[PBEsol] Y3PTe2 [P-3m1]: formation enthalpy = -1.54 eV/atom
[SevenNet-l3i5 (machine-learned potential)] Zr8CN [Fm-3m]: cell volume per atom = 19.8 Å3/atom
[LDA] CsRb2TlCl4 [I4/mmm] (remark: doubtful: it includes the strain energy of another functional's geometry): energy of mixing ΔE_mix (reference states: Rb3TlCl4 and Cs3TlCl4, both in space group I4/mmm) = -0.905 meV atom⁻¹
[HSE06] ordered Si0.5Ge0.3Sn0.2 [R3m], at a pressure of 1 GPa: cell volume per atom = 23.3 Å3/atom
[r2SCAN] Ru3Ta [Pm-3m]: computed E_gap = 0.00 eV
[AM05] AgCaPO4 [I-4]: computed E_gap = 2.40 eV
[N12] AlAu [P-6m2]: computed E_gap = 0.00 eV [observed: AlAu (phase not stated): band gap = 0 eV (metallic, no gap)]
[r²SCAN+rVV10] Ga2MgSe4 [R-3m]: computed E_gap = 0.79 eV [observed: band gap = 2.2 eV (290 K, optical absorption)]
[PBEsol] GaGeO3 [P-31m], -3.6% uniaxial strain along [11-20], other dimensions held: E_strained − E_unstrained = 14.03 meV atom⁻¹, σ_uniaxial (tensile > 0) = -10.19 GPa
[PBEsol] CuGePO [R3m]: incompressibility = 90 GPa
[LDA] Pt3Au2La [Cmmm]: cell volume per atom = 18.9 Å3/atom
[HSE06] InSc2YN [P4/mmm]: density of states N(E) averaged over approximately E_F ± 0.2 eV = 0.402 states/eV per atom, VRH shear modulus G = 82.18 GPa, VRH Young's modulus = 195.7 GPa, single-crystal elastic constant C11 = 204.5 GPa, single-crystal elastic constant C12 = 68.65 GPa, single-crystal elastic constant C13 = 45.11 GPa
[PBEsol] GeSi7C8 [R3m] (remark: without LO-TO splitting): ω_max(Γ) = 930 cm⁻¹
[r2SCAN] K2RbPS4 [I-42m]: formation enthalpy = -1.13 eV/atom
[r2SCAN] rutile GeO2, [001]–[100] shear strain: +5.4%: lowest zone-center optical phonon frequency (negative if imaginary) = 164.3 cm⁻¹, relative permittivity ε_r (electronic contribution, averaged over directions) = 4.019, zero-frequency electronic refractive index (directional average) = 2.005 [observed: unstrained GeO2 (P42/mnm): electronic permittivity = 4.1 (in the basal plane); unstrained GeO2 (tetragonal, rutile, P42/mnm): refractive index = 2.05]
[vdW-DF3-opt1] SiAsS [P-1]: lowest zone-center optical phonon frequency (negative if imaginary) = 107.8 cm⁻¹
[r²SCAN+rVV10] RhRb4O4 [C2/m] (remark: doubtful): hole effective mass m_h* harmonically averaged over directions = 5.249 m0
[SCAN] NbV2CN2 [Amm2]: density of states N(E) averaged over approximately E_F ± 0.2 eV = 0.573 states/eV per atom
[r²SCAN+rVV10] GeSn2S2Se4 [P3m1]: cell volume per atom = 24.1 Å3/atom
[r2SCAN] Ni2PtPdGeSi [P4mm]: lattice parameter a = 3.576 angstrom, lattice constant c = 6.124 angstrom, crystallographic density D_x = 11.02 g/cm³, mean nearest-neighbor separation = 2.345 angstrom, minimum first-shell distance around Pt = 2.464 angstrom, d_max from Pt to its first coordination shell = 3.036 angstrom
[HSE12] ordered Cs0.5K0.5Br [R-3m]: incompressibility = 12 GPa
[r2SCAN] alpha-Li3Sb: cell volume per atom = 19.9 Å3/atom [observed: volume = 19.88 Å³/atom (diffraction)]
[r²SCAN+D3(BJ)] InZn2Ti3 [Cmmm]: cell volume per atom = 16.3 Å3/atom
[PBEsol+U] K2SnZn2Te4 [C2/m]: hole effective mass m_h* harmonically averaged over directions = 0.482 m0
[CAM-B3LYP+SOC] Ge5SSe2Te2 [I4mm]: computed E_gap = 2.74 eV
[EV93] MoCdSrBaO6 [F-43m] (remark: doubtful): hole effective mass m_h* harmonically averaged over directions = 0.695 m0
[PBEsol] LaCO [C2/m]: relative permittivity ε_r (electronic contribution, averaged over directions) = 4.779, zero-frequency electronic refractive index (directional average) = 2.186
[SevenNet-l3i5 (machine-learned potential)] SrBa5Te2Se4 [C2/m]: incompressibility = 32 GPa
[PET-OMAD-S (machine-learned potential)] wurtzite SiC, (11-20)-plane biaxial strain: -0.75%: cell volume per atom = 10.2 Å3/atom [observed: unstrained SiC (P63mc): volume = 10.34 Å³/atom (diffraction)]
[r2SCAN] Al3B2As5 [Imm2] (remark: doubtful: two programs disagree under PBEsol): length of lattice vector b = 18.71 angstrom
[CHGNet 0.3.0 (machine-learned potential)] SnCSi [Imm2], (001)-plane biaxial strain: +1.2% (remark: without LO-TO splitting): ω_max(Γ) = 607 cm⁻¹
[vdW-DF3-opt2] VRbN2 [Fd-3m]: formation enthalpy = -0.95 eV/atom